Formula & Space group & System & Theory & Remark & Volume [A^3/atom] & experimental value \\
\hline
CaIrGaSn & Cmc21 & at 2 GPa & r2SCAN & - & 20.1 & - \\
MgCu2O3 & Pmmn & - & PBEsol & - & 9.9 & volume 9.94 Å³/atom (diffraction) \\
Y3O4Br & P4/mmm & - & LDA & - & 16.0 & - \\
orthorhombic intermetallic Ni₂In & Cmcm, #63 & +3% uniaxial strain along [100] & PET-MAD-S 1.6 (machine-learned potential) & - & 13.6 & unstrained Ni2In (P63/mmc): volume 13.56 Å³/atom (diffraction) \\
rhombohedral In₂Ga₅PSb₆ & R3m, #160 & +1.2% uniaxial strain along [0001] & CHGNet 0.3.0+D3(BJ) (machine-learned potential) & doubtful: it relaxed to a cell whose proportions differ from the given one's by over 8% & 28.3 & - \\
layered perovskite Sr2RuO4 & I4/mmm & at 5 GPa & PBEsol & - & 12.9 & Sr2RuO4 (I4/mmm) at ambient pressure: volume 13.64 Å³/atom (diffraction) \\
trigonal Ga₃AlSe₃S & P3m1, #156 & at 3 GPa & PBEsol+D3(BJ) & - & 21.2 & - \\
orthorhombic KCaClBr₂ & Cmcm, #63 & - & PBEsol & - & 29.7 & - \\
Cd3Hg5Te8 & R3m & - & PBEsol & - & 34.5 & - \\
CoNi3 & P-6m2 & - & MEAM (force field) & - & 11.0 & - \\
tetragonal intermetallic Ti₄Mg₃ & I4/mmm, #139 & - & PBEsol & - & 18.7 & - \\
hexagonal CsClF₂ & P6₃/mmc, #194 & - & WC & - & 30.0 & - \\